Calculations on Be2Zn3SSe4 in No. 160 with r2SCAN+D3(BJ) (remark: doubtful: it includes the strain energy of another functional's geometry) yield a ΔHf of -0.85 eV per atom. Calculations on Sr3Zr2O7 in No. 139 with HSE06 yield a ΔHf of -3.33 eV per atom. With PET-OMat-S (machine-learned potential), we obtain for Y2HfZrRh12 in No. 139 a ΔHf of -0.59 eV per atom. With SevenNet-l3i5 (machine-learned potential), we obtain for Ca3MnN3 in No. 63 (remark: not the ground state) a ΔHf of -0.89 eV per atom. Calculations on Ti2GaC in R3m with SOGGA11 yield a ΔHf of -0.87 eV per atom. With GGA-PBEsol, we obtain for VTi2Si3C6 in No. 156 a ΔHf of -0.02 eV per atom. With r²SCAN, we obtain for HfMnGa in No. 107 a ΔHf of -0.11 eV per atom. With LDA, we obtain for AgAuIn2Te8 in No. 2 (remark: doubtful: it includes the strain energy of another functional's geometry) a ΔHf of -0.11 eV per atom. Experiment gives NbB2 (P6/mmm) a formation enthalpy of -180 kJ/mol (give or take 0.016, one of five measurements, from −0.60 to −0.85 eV, at 298 K). Calculations on AlB2-type NbB2 in No. 191 with LDA yield a ΔHf of -0.80 eV per atom. With LAK, we obtain for Ni2RuTaO6 in No. 146 (remark: doubtful: it includes the strain energy of another functional's geometry) a ΔHf of -1.93 eV per atom. Calculations on HfV5Cr2 in No. 139 with r²SCAN yield a ΔHf of 0.24 eV per atom. Calculations on Ti2Cu3Ga in No. 65 with HSE06 (remark: doubtful) yield a ΔHf of -0.12 eV per atom. Calculations on GeSeS in No. 127 with HSE06 yield a ΔHf of 0.07 eV per atom. With SCAN+rVV10, we obtain for Ga3AlN2Sb2 in No. 6 (remark: doubtful: it includes the strain energy of another functional's geometry) a ΔHf of -0.16 eV per atom. With GGA-PBEsol, we obtain for Ti2Cr2C3 in No. 160 a ΔHf of -0.38 eV per atom. Calculations on Ru3Pt2Ni in No. 156 with optB86b-vdW (remark: doubtful: it includes the strain energy of another functional's geometry) yield a ΔHf of 0.07 eV per atom. Calculations on ordered In0.25Al0.75Te in No. 186 with PBEsol+D3(BJ) yield a ΔHf of -0.21 eV per atom. Calculations on Al5Sn3 in P4/mmm with PET-OMAD-S (machine-learned potential) yield a ΔHf of 0.13 eV per atom. With LDA, we obtain for Pb3HgSTe3 in No. 160 a ΔHf of -0.41 eV per atom. Calculations on SrLaInO4 in No. 107 with MACE-MPA-0 (machine-learned potential) yield a ΔHf of -2.65 eV per atom. With PET-OMAD-S (machine-learned potential), we obtain for Ba2PdIn7 in No. 115 a ΔHf of -0.42 eV per atom. Calculations on Mg3Y3Au2Cu in No. 189 with BEEF-vdW (remark: doubtful: it includes the strain energy of another functional's geometry) yield a ΔHf of -0.51 eV per atom. With AM05, we obtain for BaBiSe2F in No. 129 (remark: doubtful: it includes the strain energy of another functional's geometry) a ΔHf of -1.85 eV per atom. Calculations on Mg3Si2GeP6 in C2 with SevenNet-l3i5 (machine-learned potential) yield a ΔHf of -0.34 eV per atom.